DFT results

compound; symmetry; system; functional; remark; result; experimental value
B2 KBr; -; -; PBEsol; without LO-TO splitting; highest zone-center phonon frequency 90 cm-1; KBr (Fm-3m): highest zone-centre phonon = 115 cm⁻¹ (film, far-infrared transmission)
PbZrO3; #99; biaxially strained by +2% in the (001) plane; HSE06@PBE; -; calculated smallest direct gap 3.506 eV; -
Nb4As3P; #5; biaxially strained by +0.8% in the (010) plane; r2SCAN; -; volume 17.3 Å³/atom; -
ScCu2GaO4; P2/m; on the lattice of ScCu2InO4; PBE; doubtful; mean electronic relative permittivity 5.996; -